Formula & Space group & Case & Theory & Remark & Result & measured \\
\hline
PdAgCuIn & P3m1 & - & PW91 & doubtful: it includes the strain energy of another functional's geometry & ΔH$_f$ 0.02 eV atom⁻¹ & - \\
TaMo$_3$Ge$_4$Si$_4$ & I4mm & - & DFT (PBE) & doubtful & alloy formation enthalpy from the I4mm parent compounds TaGeSi and MoGeSi 13.18 meV atom⁻¹ & - \\
Al$_2$CTe & R3m & (11$\bar{2}$0) face, 5.4 Å film & DFT (LDA) & - & valence band maximum below the vacuum level 4.37 eV & - \\
MgCd$_2$ZnS$_4$ & P3m1 & (11$\bar{2}$0) face, 8.0 Å film & PW91 & - & valence band maximum below the vacuum level 6.20 eV & - \\
ordered AlSe$_{0.5}$S$_{0.5}$ & R3m & - & HSE06+D3(BJ) & - & theoretical energy gap 2.00 eV & - \\
ZrTaC$_2$ & P4/mmm & neutral Zr vacancy, 32-atom cell & DFT (PBE) & - & mean outward relaxation of the nearest neighbours around the defect 0.028 Å; largest displacement of a host atom 0.049 Å & - \\
ordered AlTe$_{0.25}$Se$_{0.25}$S$_{0.5}$ & P3m1 & Cl on the S site (site 1 of 2), 1 in 8 & DFT (LDA) & doubtful & total spin magnetic moment of the cell 0.117 μB; largest single-site spin moment (m$_{max}$) 0.004 μB & - \\
TiPtSi2 & Pmn21 & (100) surface, 6.0 Å film & DFT (r2SCAN) & - & workfunction 4.59 eV & - \\
ordered Ga$_{0.8}$Al$_{0.2}$As & R3m & (11$\bar{2}$0) face, 6.1 Å film & DFT (PBE) & - & valence band maximum below the vacuum level 5.07 eV & - \\
TiCoSi & P$\bar{6}$2m & (10$\bar{1}$0) face, 10.3 Å film & DFT (PBEsol) & - & workfunction 3.95 eV & - \\
SnPtS2Se2 & C2/m & sheet, 1 layer & SevenNet-0+D3(BJ) (machine-learned potential) & - & ΔH$_f$ -0.29 eV atom⁻¹ & - \\
CsCdBr$_3$ & P6$_3$/mmc & (10$\bar{1}$0) face, 19.8 Å film & DFT (PBEsol) & - & surface energy σ 0.08 J m-2 & - \\
NbSiAs & P4/nmm & (100) surface, 5.3 Å film & PET-MAD-S 1.6 (machine-learned potential) & - & surface energy σ 2.10 J m-2 & - \\
Y$_2$Sc$_2$In$_3$N$_7$ & Imm2 & substitutional C on the N site (site 1 of 7), 14.3% C & HSE03 & - & theoretical ε(lowest unoccupied) − ε(highest occupied) 0.000 eV & - \\
ordered Sn$_{0.25}$Ge$_{0.75}$ & R3m & (11$\bar{2}$0) face, 4.2 Å film, hydrogen-capped & r2SCAN+D3(BJ)-ATM & - & valence band maximum below the vacuum level 5.12 eV & - \\
ordered Ge$_{0.125}$Si$_{0.875}$ & P3m1 & substitutional Sb on the Ge site, 1 in 4 & DFT (r2SCAN) & - & theoretical max. energy gap near E$_F$ 0.474 eV; theoretical ε(lowest unoccupied) − ε(highest occupied) 0.000 eV & - \\
GaAl$_5$PAs$_5$ & P3m1 & neutral Al vacancy (site 5 of 5), 36-atom cell & DFT (r2SCAN) & - & density of states N(E) averaged over approximately E$_F$ ± 0.4 eV 0.321 states/eV per atom & - \\
Pb$_4$CdSTe$_4$ & R3m & (11$\bar{2}$0) face, 4.4 Å film & DFT (r2SCAN) & - & mean NN distance 2.887 Å; slab thickness d between the centres of the outermost atoms 2.676 Å; closest atom–atom distance 2.677 Å & - \\
ordered ZnSe$_{0.5}$Te$_{0.5}$ & P3m1 & - & DFT (LDA) & - & elastic modulus C$_{13}$ 35.03 GPa; elastic modulus C$_{33}$ 121.1 GPa; elastic modulus C$_{44}$ 22.59 GPa & - \\
ilmenite CdTiO$_3$ & R$\bar{3}$ & (10$\bar{1}$1) face, 4.3 Å film & DFT (PBEsol) & - & theoretical E$_g$ (direct) 2.685 eV & CdTiO3 (R-3): band gap 4.0 eV (film, 151.04 nm, UV-Vis transmission) \\
NbMoCN & P3m1 & - & PET-MAD-S 1.6 (machine-learned potential) & - & bulk modulus K 269 GPa & - \\
Zr$_2$Nb$_3$C$_2$N$_3$ & Cm & - & MACE-MPA-0 (machine-learned potential) & - & volume per atom 11.7 Å3/atom & - \\
PdPtS2 & Pmm2 & (110) surface, 9.0 Å film & DFT (PBEsol) & - & conduction band minimum below the vacuum level 5.30 eV & - \\
Ti$_3$Ta$_5$C$_4$ & P3m1 & - & DFT (PBEsol) & - & lattice parameter a 3.043 Å; c lattice constant 19.59 Å & - \\